Computed values

AlLiNa<sub>2</sub>P<sub>2</sub> (Ibam, no. 72) was studied in r2SCAN+rVV10, where its ΔH<sub>f</sub> equals -0.76 eV atom⁻¹.

Within r2SCAN, with a whole hole, PaVO5 (Pbcm) (element: O, hole: whole) is found to have a first inflection point of the O K-edge with a full core hole of 529.7 eV, a photon energy of the first O K-edge NEXAFS peak (FCH) of 531.2 eV, a cross-section σ at the first oxygen K-edge NEXAFS peak with a full 1s hole of 0.895 Mb and a photon energy of the most intense O 1s NEXAFS resonance with a full core hole of 531.2 eV.

Within HSE06 hybrid DFT, LaLuO3 (Pnma) is found to have a calculated E<sub>g</sub>^dir of 6.37 eV. Experiment gives it an optical gap of 5.6 eV (at an unstated temperature, on a single crystal).

Within r2SCAN meta-GGA, TaY<sub>4</sub>N<sub>5</sub> (I4, no. 79) is found to have a bulk modulus B of 167 GPa.

a (001)-oriented SnBa<sub>2</sub> surface (Pnma, no. 62) was studied in r2SCAN meta-GGA (remark: on (001), with the saddle 0.86 eV below the gas), where its r²SCAN barrier height E<sub>b</sub> for dissociative chemisorption of gaseous H<sub>2</sub>O equals 0.00 eV.

Within r2SCAN meta-GGA, the (221) surface of PaZrCo (P4/mbm) (no spin) is found to have a surface energy of 1.80 J m-2.

stannous tungstate (Pnna, no. 52) was studied in r2SCAN+rVV10, where its net magnetic moment μ equals 0.00 μB/atom.

The (0 1 0) surface of intermetallic NdNiAl4 (Cmcm) was studied in r2SCAN meta-GGA (remark: on (010), next to Nd), where its energy barrier for H<sub>2</sub>S dissociation from the molecularly adsorbed state (r²SCAN) equals 0.20 eV and its E<sub>TS</sub> for H<sub>2</sub>S dissociation in r2SCAN equals -0.601 eV.

Rh<sub>2</sub>MgSb (Fm-3m, no. 225) was studied in r2SCAN meta-GGA, where its volume per atom equals 15.7 Å³ per atom.

YGe2 (Cmmm) was studied in r2SCAN meta-GGA, where its shear modulus equals 32 GPa and its Young's modulus E equals 85 GPa.

Within an estimate of Ce³⁺'s light (r2SCAN+U ΔSCF and a learned potential's force constants, scaled to measurement), Al<sub>5</sub>La<sub>3</sub>O<sub>12</sub> garnet is found to have an est. Ce(III) 5d-to-4f transition energy in emission of 1.99 eV.

Within the study of doping limits (r2SCAN+rVV10, against HSE06's band edges), Bi<sub>2</sub>GeTe<sub>4</sub> (R-3m, no. 166) is found to have an E<sub>CBM</sub> − E<sub>pin</sub> for n-type doping of 0.64 eV and a p-type Fermi level limit above E<sub>v</sub> of 0.42 eV.

Within r2SCAN meta-GGA, TaCuGa2 (I4/mmm) is found to have a density ρ of 10.58 g cm⁻³, an energy relative to the most stable decomposition products of 296 meV atom⁻¹, a cohesive energy (E<sub>coh</sub>) of 4.33 eV atom⁻¹ and an electronic DOS g(E<sub>F</sub>) of 0.75 per eV per atom.

Within r2SCANh, MoZn<sub>35</sub>O<sub>36</sub> (P3m1, no. 156) is found to have a ΔH<sub>f</sub> of -1.62 eV atom⁻¹.

Within r2SCAN meta-GGA, YMn7O12 (Im-3) is found to have a net magnetic moment μ of 1.40 μB/atom.

Within r2SCAN meta-GGA, Co<sub>2</sub>Ca<sub>3</sub>O<sub>6</sub> (R-3c, no. 167) is found to have a particle elongation (Gibbs–Wulff construction) of 1, a flatness of the crystal's equilibrium form of 1.082, a fraction of the Wulff shape covered by the predominant {hkl} family of 43 %, a mean surface energy of the equilibrium morphology of 1.22 J m-2, an energy of formation for a particle 5 nanometres in size of -2.264 eV atom⁻¹ and an equilibrium morphology sphericity of 0.95.